Within DFT-PBEsol, WNiSi4 (C2/m) is found to have a density of states within about 0.4 eV of the Fermi energy of 0.302 states/eV per atom. Within DFT-PBE, TaNbV2O8 (P-1) (antiferromagnetic order between adjacent (001) planes) is found to have a calculated band gap of 0.00 eV. WPt3Si4 (Pm) was studied in DFT-PBE, where its density of states within about 0.2 eV of the Fermi energy equals 0.428 states/eV per atom. Within MACE-MPA-0 (machine-learned potential), MgCr2O4 (Fd-3m) (remark: not the ground state) is found to have an atomic volume of 10.9 Å³ per atom. Experimentally, it has a volume of 10.33 Å³/atom (diffraction). SnSi5 (P3m1) was studied in DFT-r2SCAN (remark: without LO-TO splitting), where its highest phonon wavenumber at q = 0 (without LO–TO splitting) equals 493 1/cm. Cs2FBr (Fm-3m) was studied in SevenNet-l3i5 (machine-learned potential), where its atomic volume equals 35.3 Å³ per atom. Within DFT-PBEsol, NaCuH2S2 (C2) is found to have a ρ of 2.262 g/cc, a nearest-neighbor distance averaged over all atoms of 1.733 Å, a unit-cell parameter a of 8.604 Å, a unit cell dimension b of 6.577 Å, a unit cell dimension c of 4.326 Å and a conventional-cell β of 113.7 degrees. Within DFT-PBE, germanium-III is found to have a calculated minimum direct band gap of 0.282 eV.